{"formula": "KTlInTaSe4", "sg": "I222", "xc": "r2SCAN+D3(BJ)", "heat of formation [eV per atom]": -0.86}
{"formula": "TiMoZn4", "sg": "F-43m", "xc": "GGA-PBEsol", "remark": "without LO-TO splitting", "ω_max(Γ) [cm⁻¹]": 362}
{"formula": "chalcopyrite MgGeP2", "case": "under +1.5% shear between [100] and [001]", "xc": "r²SCAN", "E_strain [meV/atom]": 0.785, "τ_shear [GPa]": 0.760}
{"formula": "LuLi2GaS4", "sg": "I-4", "xc": "PET-OMat-S (machine-learned potential)", "elastic stiffness c44 [GPa]": 18.68, "Poisson's ratio from the Hill-averaged bulk and shear moduli": 0.337, "vL (polycrystal) [km s⁻¹]": 4.003, "aggregate shear-wave velocity VS [km s⁻¹]": 1.985, "Debye temperature (elastic) [K]": 234.4}
{"formula": "CaCo2O6", "sg": "P-31m", "case": "+0.75% [11-20] uniaxial strain", "xc": "PET-OMat-S (machine-learned potential)", "remark": "without LO-TO splitting", "ω_max(Γ) [cm⁻¹]": 624}
{"formula": "HgBe3Te4", "sg": "Amm2", "xc": "CHGNet 0.3.0 (machine-learned potential)", "average volume per atom [A^3/atom]": 25.5}
{"formula": "ordered Mg0.5Zn0.5Se", "sg": "R-3m", "xc": "DFT-LDA", "electron band mass [m₀]": 0.21}
{"formula": "Y2MgAl", "sg": "P4/mmm", "xc": "GGA-PBEsol", "K0 [GPa]": 55}
{"formula": "V4CN3", "sg": "Cmm2", "xc": "r²SCAN", "DOS near EF (about ±0.2 eV) [states/eV per atom]": 0.570}
{"formula": "PbTiO3", "sg": "Imma", "case": "constrained to the PbHfO3 lattice", "xc": "HSE", "nearest-neighbor distance averaged over all atoms [Å]": 2.116, "Ti-site bond length averaged over the 6 nearest neighbours [Å]": 2.066}
{"formula": "SiNbC2", "sg": "I41/amd", "xc": "GGA-PBEsol", "average volume per atom [A^3/atom]": 9.9}
{"formula": "RbNaZnS2", "sg": "C2/c", "xc": "PET-OMat-S (machine-learned potential)", "average volume per atom [A^3/atom]": 26.2}
{"formula": "Al4P3N", "sg": "P-43m", "xc": "WC", "empirically estimated Vickers hardness [GPa]": 8.308, "vL (polycrystal) [km s⁻¹]": 8.315, "aggregate shear-wave velocity VS [km s⁻¹]": 4.633, "Debye temperature (elastic) [K]": 592.7}
{"formula": "TiAl3-type NbGa3", "case": "-0.8% [001] uniaxial strain", "xc": "HSEsol", "calculated energy gap [eV]": 0.00}
{"formula": "YInO3", "sg": "Pnma", "case": "+1.6% biaxial strain in the (010) plane", "expt.": "unstrained YInO3 (P63cm): volume 13.86 Å³/atom (diffraction)", "xc": "GGA-PBEsol", "average volume per atom [A^3/atom]": 12.9}
{"formula": "ordered MgSe0.5Te0.5", "sg": "R-3m", "xc": "optB88-vdW", "remark": "without LO-TO splitting", "ω_max(Γ) [cm⁻¹]": 302}
{"formula": "RhPt2Al4", "sg": "R-3m", "xc": "HSE", "calculated energy gap [eV]": 0.00}
{"formula": "ordered Sc0.5Ga0.5N", "sg": "R-3m", "case": "under 2.5 GPa pressure", "xc": "PBEsol on HSE06 bands with spin–orbit coupling", "mean mobility of electrons over crystal directions at room temperature [cm2/V·s]": 275.3, "300 K electron mobility parallel to the basal plane [cm2/V·s]": 267.8, "electron mobility μe in the c direction at room temperature [cm2/V·s]": 290.3, "directionally averaged hole mobility at room temperature [cm2/V·s]": 114.2, "hole mobility perpendicular to the c axis at room temperature [cm2/V·s]": 48.84, "μh (∥ c, 300 K) [cm2/V·s]": 244.9}
{"formula": "Ca2PdAu", "sg": "Amm2", "xc": "PET-OMAD-S (machine-learned potential)", "average volume per atom [A^3/atom]": 23.4}
{"formula": "Hf4CN", "sg": "Cmmm", "xc": "HSE", "average volume per atom [A^3/atom]": 15.8}
{"formula": "Pb4SnS3Se2", "sg": "Imm2", "xc": "r²SCAN", "remark": "doubtful", "electron band mass [m₀]": 0.14}
{"formula": "Ca4MgTe2S3", "sg": "Imm2", "xc": "GGA-PBEsol", "remark": "doubtful", "electron band mass [m₀]": 0.44}
{"formula": "AgBiO3", "sg": "C2/m", "xc": "r²SCAN", "lowest zone-centre optic mode frequency (negative when imaginary) [cm⁻¹]": 64.43}
{"formula": "MgSc3Mn2", "sg": "P4/mmm", "case": "constrained to the MgSc3Ru2 lattice", "xc": "r²SCAN", "net magnetization [Bohr magnetons per atom]": 0.94}
{"formula": "Fr2AgGaF6", "sg": "Fm-3m", "xc": "optB86b-vdW", "remark": "doubtful", "harmonic average of the effective mass of holes over crystal directions [m₀]": 2.361}
{"formula": "Ga4PAs2Sb", "sg": "Pmm2", "case": "constrained to the Al4PAs2Sb lattice", "xc": "HSE", "calculated energy gap [eV]": 0.97}
{"formula": "WAlSe2S2", "sg": "Cmmm", "xc": "HISS", "average volume per atom [A^3/atom]": 20.4}
{"formula": "In2Ga3P4Sb", "sg": "R3m", "xc": "r2SCAN+D3(BJ)-ATM", "heat of formation [eV per atom]": -0.34}
{"formula": "GeSi11", "sg": "P-4m2", "xc": "TPSS", "harmonic average of the effective mass of holes over crystal directions [m₀]": 0.222}
{"formula": "TiNiAl2", "sg": "P4/mmm", "xc": "r²SCAN", "average volume per atom [A^3/atom]": 14.0}
{"formula": "Ba2Sr4Se3Te3", "sg": "C2/m", "xc": "GGA-PBEsol", "average high-frequency dielectric constant": 5.924, "direction-averaged n(0)": 2.434}
{"formula": "Rb2AgRhH6", "sg": "P-3m1", "case": "-3% equibiaxial strain in (0001)", "xc": "HSE", "calculated energy gap [eV]": 3.42}